Computed values

rev-vdW-DF2 run on CaO2 (space group Cmce) finished: volume = 12.6 Å³ per atom
DFT-r2SCAN run on Ga3Co4Ta (space group P4/mmm) finished: volume = 12.4 Å³ per atom
DFT-PBEsol run on RhPdP (space group F-43m) finished: volume = 14.3 Å³ per atom
DFT-PBEsol run on Hf6Te3S (space group P4mm) finished: volume = 22.4 Å³ per atom
DFT-r2SCAN run on Re2MoTi (space group R3m) finished: volume = 15.0 Å³ per atom
DFT-r2SCAN run on AlN (space group F-43m) finished: volume = 10.4 Å³ per atom; vs measured: AlN (P63mc): volume = 10.43 Å³/atom (diffraction)
DFT-r2SCAN run on WTi2C3 (space group P-3m1) finished: volume = 10.2 Å³ per atom
DFT-r2SCAN run on AlGeAs (space group P3m1) finished: volume = 23.0 Å³ per atom
DFT-r2SCAN run on LiNi2Al (space group I4/mmm) finished: volume = 11.1 Å³ per atom
DFT-r2SCAN run on Zr2Pb4Ba3O7S4 (space group I4/mmm) finished: volume = 20.4 Å³ per atom
r²SCAN+rVV10 run on LiInSi (space group F-43m) finished: volume = 20.0 Å³ per atom
DFT-r2SCAN run on Ba3Sc2F12 (space group P4/mbm) finished: volume = 14.8 Å³ per atom